Simulation summary

Formula & Space group & System & Functional & Average volume per atom [Å3/atom] & observed \\
\hline
TaMoN & P4/nmm & -2.25% biaxial strain in the (110) plane & r²SCAN & 12.0 & unstrained TaMoN (P4/nmm): volume 12.34 Å³/atom (diffraction) \\
MgHgBr$_4$ & P-4m2 & - & SevenNet-l3i5+D3(BJ) (machine-learned potential) & 32.6 & - \\